Calculations on monoclinic Co₂Pt₂NiAl [C2/m] with vdW-DF-cx yield a calculated energy gap of 0.0 eV. Calculations on hexagonal CaMg₆Zn₆ [P6/mmm] with optB88-vdW yield a calculated energy gap of 0.0 eV. Calculations on orthorhombic Ba₄PBr₅ [Immm] with r²SCAN yield a calculated energy gap of 1.8 eV. With HSE06, we obtain for hexagonal BaS [P6₃/mmc] a calculated energy gap of 2.9 eV. When BaS (Fm-3m) is measured, the band gap is 4.0 eV. With WC, we obtain for trigonal Hf₃ZrBi₂As₂(112̄0) [P3m1] (slab thickness = 5.9 Å) a calculated energy gap of 0.0 eV. With GGA-PBEsol, we obtain for Rh3CuGa4 [P4/mmm] a calculated energy gap of 0.0 eV. Calculations on Mg7InSn2 [I4/mmm] with r²SCAN yield a calculated energy gap of 0.0 eV. Calculations on orthorhombic TlCdBr₃(010) [Pnma] (slab thickness = 8.2 Å) with HSE06 (remark: doubtful: a label or description may not fit the structure that was computed) yield a calculated energy gap of 4.6 eV. Calculations on α-AgGaO₂ [R3̄m] with r²SCAN yield a calculated energy gap of 1.1 eV. When it is measured, the band gap is 2.5 eV (3-layer polytype, powder, diffuse reflectance). Calculations on monoclinic PdIr₂Si₂ [C2/m] with HSE06 yield a calculated energy gap of 0.0 eV. With HISS, we obtain for monoclinic Co₄Pt₃Mn₂ [C2/m] a calculated energy gap of 0.0 eV. With HSE06, we obtain for orthorhombic Y₄CN [Imma] a calculated energy gap of 0.0 eV. With r²SCAN, we obtain for rhombohedral RhPtCu₂(112̄0) [R3m] (slab thickness = 8.0 Å) a calculated energy gap of 0.0 eV. Calculations on the (010) surface of Sc3Ta2NbC6 [C2/m] (14.3 Å film) with HSEsol+SOC yield a calculated energy gap of 0.0 eV. Calculations on monoclinic ordered Hf₀.₅Zr₀.₅O₂ [Pc] with GGA-PBEsol yield a calculated energy gap of 3.9 eV. Calculations on tetragonal Hf₂Rh₂Au(100) [P4/mbm] (slab thickness = 7.4 Å) with HSE06 yield a calculated energy gap of 0.0 eV. With LDA, we obtain for the (100) surface of YMoO3 [Pnma] (11.8 Å film) (remark: not the ground state) a calculated energy gap of 0.0 eV. With HSE06, we obtain for orthorhombic FePd₃Cu [Cmcm] a calculated energy gap of 0.0 eV. With HSEsol, we obtain for monoclinic NaAgF₂(100) [C2/m] (slab thickness = 5.4 Å) a calculated energy gap of 3.8 eV. With HSE06, we obtain for tetragonal Ca₅AuZn₄(110) [P4/mmm] (slab thickness = 10.2 Å) a calculated energy gap of 0.0 eV. With LDA, we obtain for the (111) surface of Sc6Sn2N [Fm-3m] (10.3 Å film) a calculated energy gap of 0.0 eV. With HSE06, we obtain for orthorhombic Sr₃Ga₄(010) [Immm] (slab thickness = 9.4 Å) a calculated energy gap of 0.0 eV. With HSE06, we obtain for tetragonal Zr₄RuRh [P4/mmm] a calculated energy gap of 0.0 eV. With B1WC, we obtain for monoclinic AsSe₂ [C2/m] a calculated energy gap of 1.2 eV. With HISS, we obtain for tetragonal SrRhGe₃(100) [I4mm] (slab thickness = 8.8 Å) a calculated energy gap of 0.0 eV. Calculations on HgZn4Te5 [Imm2] with GGA-PBEsol yield a calculated energy gap of 0.7 eV. Calculations on tetragonal CrCo₅Ga₄(110) [P4/mmm] (slab thickness = 8.0 Å) with GGA-PBEsol yield a calculated energy gap of 0.0 eV. With GGA-PBEsol, we obtain for tetragonal MoPd₈ [I4/mmm] a calculated energy gap of 0.0 eV. Calculations on hexagonal MgLaPd(101̄0) [P6̄2m] (slab thickness = 6.6 Å) with r2SCAN+SOC yield a calculated energy gap of 0.0 eV. With HSE06, we obtain for tetragonal Ta₂AuAl(100) [I4/mmm] (slab thickness = 5.8 Å) a calculated energy gap of 0.0 eV. Calculations on cubic KBaSb(110) [F4̄3m] (slab thickness = 11.5 Å) with HISS yield a calculated energy gap of 1.4 eV. With HISS, we obtain for monoclinic Zr₂CoGe(110) [P2₁/m] (slab thickness = 9.0 Å) a calculated energy gap of 0.0 eV.